ZrMoN2 (P-6) | rev-vdW-DF2 | atomic volume: 11.7 A^3/atom
Hg$_{3}$CdS$_{2}$Se$_{2}$ (R-3m, No. 166) | r2SCAN | mass density: 8.726 g/cm3 | mean nearest-neighbor separation: 2.801 Å | a: 3.969 Å | cell parameter along the c axis: 39.19 Å | average distance from the Hg site to its 6 nearest neighbors: 2.836 Å
Hf$_{4}$Co$_{2}$NiPt (Pmm2, No. 25) | PBEsol | theoretical energy gap: 0.00 eV
TiTaMo$_{4}$ (Cmmm, No. 65) | HSE06 | electronic density of states near the Fermi level (within about 0.2 eV): 0.448 states/eV per atom
HgCaBaP2 (P1, triclinic), ordered P1 structure with 50% unlike-atom pairs | PET-MAD-S 1.6+D3(BJ) (machine-learned potential) | energy per atom referenced to the Cmc21 atomic arrangement: 99.58 meV/atom
SmTi$_{2}$AlN (P4/mmm, No. 123), at 1.5 GPa | PBEsol | volume change: -1.219 %
SnSe$_{2}$ (Pbca, No. 61) | BLYP | electronic density of states near the Fermi level (within about 0.4 eV): 0.292 states/eV per atom
CaCdPH (R-3m), on the lattice of CaZnPH | PBEsol | incompressibility: 90 GPa
Pt$_{6}$ZnSb (P4/mmm, No. 123), -1.2% biaxial strain in the (001) plane | PBEsol | theoretical energy gap: 0.00 eV
BaSrCo4P8 (P4/mmm), +1% biaxial strain in the (001) plane | PBEsol (remark: doubtful) | ΔE vs. the undeformed cell: 2.134 meV/atom
PdNS$_{2}$F$_{6}$ (Cmmm, No. 65) | rev-vdW-DF2 | formation energy: -0.92 eV/atom
SnGa$_{4}$S$_{7}$ (Pc, No. 7), -1% biaxial strain in the (001) plane | GLLB-SC | theoretical smallest direct gap: 3.993 eV; vs lab value: unstrained SnGa4S7 (Pc): band gap = 3.1 eV
MnCo$_{3}$ (P-6m2, No. 187) | rVV10 (remark: doubtful) | lowest ω$_{opt}$(Γ) (< 0 if imaginary): 121.3 cm-1
Ti$_{2}$ReSSe$_{5}$ (Cm, No. 8) | rev-vdW-DF2 | formation energy: -0.83 eV/atom
Cu$_{3}$Bi (R-3m, No. 166) | PBEsol | formation energy: 0.12 eV/atom
W$_{2}$N$_{3}$Br$_{3}$ (Pm, No. 6) | rVV10 | formation energy: -0.33 eV/atom
Y6In3O2 (I4/mmm) | WC (remark: doubtful: it includes the strain energy of another functional's geometry) | formation energy: -1.41 eV/atom
Co$_{4}$Ru$_{5}$ (I4/mmm, No. 139), +2% uniaxial strain along [110] | r2SCAN | electronic density of states near the Fermi level (within about 0.2 eV): 1.192 states/eV per atom | ΔE vs. the undeformed cell: 5.088 meV/atom | uniaxial normal stress (compression negative): 6.828 GPa
ordered Cd$_{0.6}$Hg$_{0.4}$S (Imm2, No. 44), +0.75% biaxial strain in the (001) plane | HSE06 | theoretical energy gap: 1.31 eV
SbGaO$_{3}$ (Cm, No. 8) | OFR2 | electron effective mass: 0.47 m₀
Pb$_{3}$CdSnS$_{5}$ (R3m, No. 160) | MACE-MPA-0 (machine-learned potential) | lowest ω$_{opt}$(Γ) (< 0 if imaginary): 28.29 cm-1
InAl$_{2}$B$_{2}$Sb$_{4}$P (Imm2, No. 44) | MACE-MPA-0 (machine-learned potential) | atomic volume: 24.0 A^3/atom
Ti4O5 (I4/m), +1% uniaxial strain along [001] | PBEsol | electronic density of states near the Fermi level (within about 0.2 eV): 0.418 states/eV per atom | ΔE vs. the undeformed cell: 1.407 meV/atom | uniaxial normal stress (compression negative): 4.555 GPa
Au$_{4}$Ga$_{3}$Sb$_{3}$ (P3m1, No. 156) | PET-OMAD-S (machine-learned potential) | incompressibility: 84 GPa
Mo$_{3}$Cu (Pm-3n, No. 223) | PET-OMat-S (machine-learned potential) (remark: without LO-TO splitting) | highest phonon wavenumber at q = 0 (without LO–TO splitting): 260 cm-1
Co$_{4}$Al$_{3}$Si (P4/mmm, No. 123) | PBEsol | electronic density of states near the Fermi level (within about 0.2 eV): 0.518 states/eV per atom | spin polarisation near the Fermi level: 19.60 % | modulus of rigidity (Hill average): 107.5 GPa | Young's modulus (Voigt–Reuss–Hill average): 273.7 GPa | elastic tensor component C$_{11}$: 309.4 GPa | elastic tensor component C$_{12}$: 148.3 GPa
PtPdRb2O4 (Amm2, orthorhombic), under biaxial strain of -2.4% in the (100) plane | PBEsol+DMFT | largest screened d-shell local moment in the paramagnetic phase: 0.065 Bohr magnetons | largest unscreened (instantaneous) d-shell local moment: 0.911 Bohr magnetons | quasi-particle mass in units of the bare band mass: 1.009
TaIr$_{2}$Al$_{5}$ (I4/mmm, No. 139), on the lattice of TaCo2Al5 | HSE06 | elastic tensor component C$_{33}$: 380.3 GPa | elastic tensor component C$_{44}$: 157.2 GPa | Poisson's ratio (Hill): 0.255 | aggregate compressional wave velocity V$_{P}$: 6.548 km/s | v$_{t}$ (polycrystal): 3.753 km/s | elastic Debye temperature θ$_{D}$: 522.3 K
GaBN2 (R3m) | HSE06 | theoretical smallest direct gap: 4.860 eV | hole effective mass m$_{h}$* harmonically averaged over directions: 0.561 m₀
Li$_{14}$P$_{2}$N$_{6}$O$_{3}$ (P-3, No. 147), +2.4% biaxial strain in the (0001) plane | r2SCAN | atomic volume: 9.0 A^3/atom
YbScRh2Te2 (P-4m2), -1% biaxial strain in the (001) plane | PET-OMat-S (machine-learned potential) | ΔE vs. the undeformed cell: 2.526 meV/atom | ⟨σ$_{∥}$⟩ (tension positive): -1.893 GPa
MnTiSb$_{2}$ (P-3m1, No. 164), on the lattice of MnHfSb2 | HSE06 | net magnetization: 1.24 μB/atom